AlN in F-43m, +1.2% shear strain between [001] and [110] by AM05 (remark: without LO-TO splitting) => ω_max(Γ) 655 cm^-1 [experimental value: AlN (F-43m): highest zone-centre phonon = 646 cm⁻¹ (film, infrared spectroscopic ellipsometry)]
MnGaP2O8 in C2 by r2SCAN (remark: without LO-TO splitting) => ω_max(Γ) 1164 cm^-1
ScLiZnAl in F-43m by HSE06 => elastic constant C44 66.40 GPa, VRH Poisson's ratio 0.216, polycrystalline longitudinal sound velocity 6.084 km/s, polycrystalline shear wave velocity 3.663 km/s, Debye temperature derived from elastic moduli 476.2 K
Hf2Ti4CN5 in P3m1 by vdW-DF-cx => density of states N(E) averaged over approximately E_F ± 0.4 eV 0.365 states/eV per atom
Lu2NbPO8 in P-42m by r2SCAN+D3(BJ) => conduction-band effective mass 2.43 mₑ
trigonal GeSi3 in P3m1, No. 156, at 2 GPa by PBEsol (remark: doubtful: two programs disagree under PBEsol) => c-axis lattice thermal conductivity at room temperature 47.68 W/m·K [experimental value: Si0.75Ge0.25 (alloy, amorphous): thermal conductivity = 0.76 W/(m K) (298 K, cross-plane, sputtered film)]
rhombohedral Ga3Al4P6As in R3m, No. 160 by PET-MAD-S 1.6 (machine-learned potential) (remark: without LO-TO splitting) => ω_max(Γ) 469 cm^-1
Co3V2O8 in P-1 by CHGNet 0.3.0 (machine-learned potential) (remark: without LO-TO splitting) => ω_max(Γ) 756 cm^-1
triclinic Ba4SnGeSeS7 in P1, No. 1 by vdW-DF3-opt1 => conduction-band effective mass 0.45 mₑ
AgPN2 in I-42d by PET-OMat-S (machine-learned potential) => elastic constant C44 107.1 GPa, VRH Poisson's ratio 0.295, polycrystalline longitudinal sound velocity 6.793 km/s, polycrystalline shear wave velocity 3.661 km/s, Debye temperature derived from elastic moduli 542.6 K
dolomite-type BaB2TiO6 by r2SCAN => volume per atom 12.0 Å^3/atom [experimental value: volume = 11.92 Å³/atom (diffraction)]
orthorhombic In3GaP3As in Amm2, No. 38 by revTPSS (remark: doubtful: it includes the strain energy of another functional's geometry) => ΔH_f -0.19 eV/atom
cubic NbCoNiAl in F-43m, No. 216, +2% uniaxial strain along [111] by r2SCAN (remark: without LO-TO splitting) => ω_max(Γ) 312 cm^-1
orthorhombic HgZn4Se3Te2 in Imm2, No. 44 by LDA => conduction-band effective mass 0.05 mₑ
Mg2RuPtCu4 in I4/mmm by PBEsol => ΔH_f -0.09 eV/atom
tetragonal K2MgGeS4 in I-42m, No. 121 by PET-MAD-S 1.6 (machine-learned potential) => elastic constant C44 12.55 GPa, ω_max(Γ) of the simulation cell 393.0 cm^-1, VRH Poisson's ratio 0.259, polycrystalline longitudinal sound velocity 4.397 km/s, polycrystalline shear wave velocity 2.507 km/s, Debye temperature derived from elastic moduli 287.8 K
orthorhombic CsRb3Sr2Ca2As4 in Fmm2, No. 42 by PBEsol => volume per atom 36.6 Å^3/atom
AlMo5 in Cmmm by r2SCAN (remark: without LO-TO splitting) => ω_max(Γ) 321 cm^-1
orthorhombic Sn5Se3Te2 in Immm, No. 71 by PBEsol (remark: without LO-TO splitting) => ω_max(Γ) 144 cm^-1
tetragonal AgRbK2OI2 in I4mm, No. 107 by LDA (remark: doubtful) => harmonic average of the effective mass of holes over crystal directions 2.211 mₑ
Sr2Ir2SnSi in P4mm by r2SCAN => density of states N(E) averaged over approximately E_F ± 0.4 eV 0.490 states/eV per atom, ω_max(Γ) of the simulation cell 353.1 cm^-1
trigonal Ti3ZrC2As2 in P3m1, No. 156 by r2SCAN => density of states N(E) averaged over approximately E_F ± 0.2 eV 0.639 states/eV per atom
cubic BaFeO3 in Pm-3m, No. 221, -1.5% biaxial strain in the (001) plane by BEEF-vdW => net spin moment 0.71 μB/atom [experimental value: unstrained BaFeO3 (cubic perovskite, Pm-3m): saturation moment per atom = 0.7 μB (powder, in a saturating field, magnetisation)]
wurtzite MgSe in P63mc, No. 186, +2.25% uniaxial strain along [1-100], other dimensions held by PBEsol => calculated minimum direct band gap 2.381 eV [experimental value: unstrained MgSe (zinc blende, F-43m): band gap = 4.05 eV (300 K)]